Calculated properties

At the HSE06+D3(BJ) level, C6H10S6 (C2) (at 6 GPa) shows a calculated smallest direct gap of 2.326 eV and a hole mass (harmonic mean over directions) of 1.887 m_e.
At the CAM-B3LYP level, CuNb13O33 (C2/m) (+3% biaxial strain in the (100) plane) (remark: doubtful: the k-mesh, or the interpolation on it, may be too coarse) shows a calculated smallest direct gap of 6.159 eV.
At the HSE level, YLuAl2O6 (P-3m1) (+2% uniaxial strain along [1-100]) shows a calculated smallest direct gap of 5.641 eV.
According to GLLB-SC, monoclinic Ba2BiTaO6 (-3% uniaxial strain along [010]) has a calculated smallest direct gap of 4.123 eV. When Ba2BiTaO6 (R-3) is measured, the band gap is 3.2 eV (film, 40 nm, optical absorption).
According to SOGGA11-X, Cs2CaPb2Te4 (C2/m) has a calculated smallest direct gap of 2.726 eV.
According to r2SCAN+D3(BJ), Hf3PtS8 (P-3m1) (on the lattice of Hf3PtSe8) has a calculated smallest direct gap of 1.573 eV.
At the revM11 level, RbICl6 (R-3m) shows a calculated smallest direct gap of 6.880 eV and a median energy of the optical transitions of 9.807 eV.
According to HSE, SrGaSiH (P3m1) (+1.2% biaxial strain in the (10-10) plane) has a calculated smallest direct gap of 1.679 eV, an energy relative to the unstrained cell of 1.856 meV/atom and a mean in-plane stress, positive in tension of 1.344 GPa.